NaMn(CN)3 (R-3): theory against experiment

### Volume
| source | value | notes |
|---|---|---|
| r2SCAN | 14.54 Å³/atom | calculated |
| lab | 15.21 Å³/atom | 300 K, diffraction |